According to hybrid DFT (HSE06), CdMg14O16Zn (#123) has a calculated fundamental gap including spin–orbit effects of 4.55 eV, a density of 4.18 g/cm³ and a formation energy ΔE_cp relative to the most competing phases of 38 meV atom⁻¹.
According to DFT (r2SCAN), AlIr2Nb (#225) has a density of 13.69 g/cm³, a formation energy ΔE_cp relative to the most competing phases of 274 meV atom⁻¹ and a cohesive energy per atom of 6.67 eV per atom.
At the a learned potential, harmonic, on a structure that the potential relaxed and DFT didn't level, delta-AuSn (#194) (element: Au) shows a lowest Γ-point optical phonon frequency from a machine-learned potential (negative if imaginary) of 55 1/cm, a highest zone-centre mode wavenumber from an ML force field neglecting LO/TO splitting of 168 1/cm, a lowest phonon frequency at cell-doubling wavevectors from a machine-learning potential (negative if imaginary) of 31 1/cm, a largest imaginary phonon frequency from a machine-learning potential (given as negative, 0 if none) of 0 1/cm, a maximum phonon frequency (machine-learning potential) of 183 1/cm and a first moment of the normalised phonon DOS from a machine-learned potential of 95 1/cm.
At the Boltzmann transport at a constant relaxation time (r2SCAN's bands fitted to HSE06's, with spin-orbit coupling) level, CaO4Sr (#123) (temperature: 600, bands: hse06, doping: 19) shows a thermoelectric power from the band structure alone for 10¹⁹ electrons/cm³ at 600 K of -368 μV K⁻¹, an electron conductivity effective mass at 600 K and a carrier concentration of 10¹⁹ cm⁻³ of 0.67 m_0, a N_v*K* for 10¹⁹ electrons/cm³ at T = 600 K of 1.5, a doping-optimized n-type power factor at 600 K for a 10 fs scattering time of 35.9 μW/(cm K²), a maximum n-type power factor along the best axis at 600 K (τ = 10 fs) of 101.6 μW/(cm K²) and a ratio of the maximum n-type power factor along the best axis to the worst-axis power factor at the same carrier concentration and 600 K of 6.1.
At the r2SCAN+rVV10 level, half-Heusler PtSnTi shows a volume per atom of 19.6 Å^3/atom. In experiments on it, the volume is 19.48 Å³/atom (diffraction).
According to strained cells' stresses (r2SCAN), sulvanite Cu3NbTe4 (#215) has a longitudinal modulus used as AMSET input of 65 GPa.
At the DFT (r2SCAN) level, GeMg5Rh6 (#71) shows a volume per atom of 14.4 Å^3/atom.
According to DFT (r2SCAN), a (111)-oriented surface of B6Co21Mn2 (#225) has a γ_surf of 2.36 J/m².
At the DFT (r2SCAN) level, Ge3Ni4Sn (#44) shows a B_0 of 145 GPa.
According to HSE06+D3, ZnTiN2 (Pna21) has a volume per atom of 11.6 Å^3/atom.
At the Boltzmann equation in r2SCAN+rVV10 level, O3Sn2 (#14) (temperature: 300, grain: 20) shows an average lattice thermal conductivity at 300 K from the Boltzmann transport equation with r2SCAN of 9.02 W m-1 K-1, a κ_lat along the lowest-conductivity axis (T = 300 K, BTE, r²SCAN) of 3.04 W m-1 K-1, a κ_L,max/κ_L,min at 300 K (r2SCAN, BTE) of 4.50, a ⟨Γ/ω⟩ (phonon BTE, r2SCAN, 300 K) of 1.00 %, a ratio of coherence conductivity κ_c to total lattice thermal conductivity κ_L at 300 K (BTE with the r2SCAN functional) of 2.00 % and a mean phonon thermal conductivity κ_ph at 300 K and 20 nm grain size calculated with the r2SCAN functional of 2.54 W m-1 K-1.
At the r2SCAN+rVV10 level, Rb2W3O9(TeO3) (P31c) shows a B_0 of 64 GPa.
According to hybrid DFT (HSE06), O9Sb4Zn (#13) has a ΔE_f of -1.29 eV per atom.
According to DFT (r2SCAN), η-carbide CFe6W6 has a largest site-resolved magnetic moment of 2.59 Bohr magnetons, a magnetisation μ_0M of 0.98 T, an abs(P(E_F)) of 17 % and an energy change from FM to the most stable non-FM ordering of 104 meV per magnetic atom.
At the DFT (r2SCAN) level, Mg4SeTe3 (#115) shows a density of 3.65 g/cm³, a formation energy ΔE_cp relative to the most competing phases of 15 meV atom⁻¹ and a cohesive energy per atom of 3.17 eV per atom.
At the Boltzmann equation in the hybrid HSE06 level, chalcopyrite P2SnZn (#122) shows a ratio of coherences' conductivity κ_C to total lattice thermal conductivity at 300 K (Boltzmann equation, HSE06) of 0.53 %, a ratio of the largest to the smallest principal lattice thermal conductivity at 300 K calculated with the HSE06 hybrid functional of 1.05, a lowest principal lattice thermal conductivity κ_lat at T = 300 K with the HSE06 hybrid functional of 37.24 W m-1 K-1, a mean fractional phonon linewidth ⟨Γ/ω⟩ at T = 300 K from HSE06 of 0.4 % and a mean phonon thermal conductivity at 300 K from Boltzmann transport with the HSE06 hybrid functional of 37.83 W m-1 K-1. Measurements on it find a thermal conductivity of 4.2 W/(m K) (polycrystal, 300 K, flash thermal diffusivity).
According to DFT (r2SCAN), a (001)-oriented surface of CeHf7O16 (#1) has a γ_surf of 1.51 J/m².
At the DFT (r2SCAN) level, Bi2Mg2Yb (#164) shows a density of 7.16 g/cm³, a formation energy ΔE_cp relative to the most competing phases of -85 meV atom⁻¹ and a cohesive energy per atom of 2.66 eV per atom.
At the DFT (r2SCAN) level, H5Mn8 (#164) shows an elastic shear modulus of 72 GPa and an E-modulus of 165 GPa.
According to DFT (r2SCAN), CsGaS3 (P21/c) has a volume per atom of 29.9 Å^3/atom.
At the r2SCAN+U, with HSE06's ε∞ level, double perovskite Ba2MnMoO6 (#225) shows a static dielectric constant κ of 40.0.
At the DFT (r2SCAN) level, InMg2O6Sb (#146) shows an elastic shear modulus of 88 GPa and an E-modulus of 224 GPa.
According to DFT (r2SCAN), olivine Cd2GeO4 has an elastic shear modulus of 38 GPa and an E-modulus of 104 GPa.
At the DFT (r2SCAN) level, the (110) surface of K2SnBi (Pbcm) shows a γ_surf of 0.27 J/m².
At the r2SCAN+U level, FeMgMo3O14V (#1) (temperature: 300, grain: 50) (remark: without scattering by spins) shows a r2SCAN+U Boltzmann-transport lattice thermal conductivity κ_l along the highest-κ direction at 300 K of 1.36 W m-1 K-1, an average κ_L at 300 K without isotope scattering (r2SCAN+U, phonon BTE) of 1.04 W m-1 K-1, a lattice thermal conductivity along the a axis at 300 K from the Boltzmann transport equation with r2SCAN+U of 1.14 W m-1 K-1, a b-axis κ_L at 300 K from the phonon BTE with r2SCAN+U of 0.81 W m-1 K-1 and a phonon thermal conductivity in the c direction at 300 K from the BTE with r2SCAN+U force constants of 1.17 W m-1 K-1.
According to DFT (r2SCAN), wurtzite-stannite Cu2GeS4Zn has a volume per atom of 18.5 Å^3/atom.
At the r2SCAN+rVV10 level, As2CdGeRb (#2) shows a B_0 of 29 GPa.
At the DFT (r2SCAN) level, S3Sc6Se (#11) (remark: the magnetic order is undecided) shows a magnetic moment per atom of 0.07 μB/atom.
At the a calculation of effective masses (r2SCAN on HSE06's structure, without spin-orbit coupling) level, S4SiTl4 (#9) shows a magnitude of the exchange splitting of the conduction band edge of 0.00 eV, a vertical energy gap from the conduction band edge to the next band up of 0.05 eV, a smallest energy separation to the next band among states near the valence band maximum of 0.23 eV, a hole effective mass in the lightest direction of 0.71 m_0, a largest principal effective mass of holes of 2.56 m_0 and a magnitude of the exchange splitting of the valence band edge of 0.00 eV.
At the PBE0 level, HfO4Sn (#65) shows a volume per atom of 12.3 Å^3/atom.
According to hybrid DFT (HSE06), Be2SeTe (#122) has a HSE06 BTE lattice thermal conductivity κ_L in the best-conducting direction at 300 K of 46.80 W m-1 K-1.
According to r2SCAN+U, BaCr2O8Rb2 (#166) has a ΔE_f of -2.29 eV per atom.